Calculated properties

Zr<sub>24</sub>GeO<sub>47</sub> (P1) / DFT-r2SCAN / B<sub>0</sub> 188 GPa
indium aluminum phosphide (InAlP<sub>2</sub>) (Pmc2<sub>1</sub>) / derived from a search for surface states (r²SCAN) (remark: may differ on a face or cut of like energy) / surface-to-bulk band gap ratio (semilocal DFT) 94 %
ZnSO<sub>4</sub> (Pnma), (011) face / DFT-r2SCAN / E<sub>surf</sub> 0.50 J/m^2
magnesium cadmium telluride (Mg<sub>3</sub>CdTe<sub>4</sub>) (P-43m) / DFT-HSE06 / calculated minimum direct band gap 2.76 eV; vs experiment: Mg3CdTe4 (alloy, F-43m): band gap 2.8 eV (film)